MgGa2P2 (P63/mmc) / GGA-PBE / DOS near E_F (about ±0.2 eV): 0.062 states/eV per atom / Voigt–Reuss–Hill shear modulus: 42.04 GPa / aggregate Young's modulus Y (VRH): 104.5 GPa / second-order elastic constant C11: 133.9 GPa / second-order elastic constant C12: 37.45 GPa / second-order elastic constant C13: 32.93 GPa
trigonal ScCuS2 (P3m1), uniaxially strained by -1.6% along [0001] / GGA-PBEsol / lowest zone-centre optic mode frequency (negative when imaginary): 110.2 cm^-1 / average ε_∞: 11.02 / directionally averaged long-wavelength refractive index: 3.320
rhombohedral SbInNi2O6 (R3), +1% (0001) biaxial strain / HSE03 / calculated lowest direct band-gap energy E_dir: 2.403 eV / maximum atom-resolved spin moment: 1.687 Bohr magnetons [expt.: SbInNi2O6 (R3): ordered moment = 1.89 μB (for Ni, at 1.7 K, by neutron diffraction, on a powder)]
rhombohedral CrTaN2 (R-3m), at the lattice parameters of CrMoN2 / r²SCAN / DOS near E_F (about ±0.2 eV): 0.418 states/eV per atom / Fermi velocity averaged over the Fermi surface: 4.970 10⁵ m/s / DOS spin polarization near E_F: 29.59 % / maximum atom-resolved spin moment: 2.613 Bohr magnetons
hexagonal antiperovskite NaBa3N / PET-OMat-S (machine-learned potential) / formation energy per atom: -0.29 eV/atom
tetragonal TiO2 (titanium dioxide) (P4_2/nmc) / HSE / calculated bandgap energy: 3.91 eV [expt.: TiO2 (anatase, I41/amd): band gap = 3.28 eV (commercial powder, 9 m2/g)]
monoclinic Sc4AlGaN6 (C2/m), +2.4% (001) biaxial strain / r²SCAN / electron effective mass: 0.40 mₑ
HfTi4N5 (I4/m), -4.5% biaxial strain in the (100) plane / GGA-PBEsol / calculated bandgap energy: 0.00 eV
Ag2HfWS6 (R3) / GGA-PBE (remark: doubtful: the gap is so narrow that the bands may be inverted) / electron effective mass: 0.52 mₑ
Na5FBr4 (I4/mmm) / SevenNet-0 (machine-learned potential) / volume: 26.9 Å3/atom
rhombohedral Hf2Zr2C3N (R-3m), biaxially strained by +2.4% in the (0001) plane, cell otherwise fixed / GGA-PBE / calculated bandgap energy: 0.00 eV
cubic AlScO3 (Pm-3m) / GGA-PBE (remark: without LO-TO splitting) / ω_max(Γ): 837 cm^-1
monoclinic ScYAl2N4 (Pm), at the lattice parameters of ScInAl2N4 / GW (G₀W₀@PBE) / calculated bandgap energy: 3.29 eV
tetragonal CoAgAl2 (P4/mmm) / WC / net magnetization: 0.13 μB/atom
Ni (Fd-3m) / EAM (force field) / volume: 11.6 Å3/atom [expt.: Ni (Fm-3m): volume = 10.94 Å³/atom (293 K, diffraction)]
orthorhombic MgSiN2 (Pna21), +3% uniaxial strain along [100] / HSE06@PBE / calculated bandgap energy: 5.32 eV [expt.: unstrained MgSiN2 (wurtzite-type superstructure, orthorhombic, Pna21): band gap = 5.6 eV (powder, X-ray absorption and emission spectroscopy)]
monoclinic NaAg4Cl5 (C2/m) / GGA-PBE / volume: 22.2 Å3/atom
trigonal InAlNSb (P3m1), +4.5% shear deformation between [11-20] and [1-100] / PBEsol+D3 / DOS near E_F (about ±0.2 eV): 0.235 states/eV per atom
CuAu-ordered GaSb0.5As0.5, +0.8% (110) biaxial strain / MACE-MPA-0 (machine-learned potential) (remark: without LO-TO splitting) / ω_max(Γ): 224 cm^-1
Co3Ni4Cu (P4mm), +1% uniaxial strain along [100] / PET-OMat-S (machine-learned potential) / strain energy per atom: 0.769 meV per atom / longitudinal stress in uniaxial tension (+) or compression (−): 2.226 GPa
HfTiN2 (P3m1) / MACE-MPA-0 (machine-learned potential) / K_0: 264 GPa
tetragonal Cd2VO4 (P4_322) / PBE+U / maximum atom-resolved spin moment: 1.020 Bohr magnetons
ordered MoSe0.5Te1.5, isolated sheet / GGA-PBEsol / calculated lowest direct band-gap energy E_dir: 1.145 eV
Sb2Te3 (antimony telluride), isolated sheet / GGA-PBE / valence band maximum below the vacuum level: 4.92 eV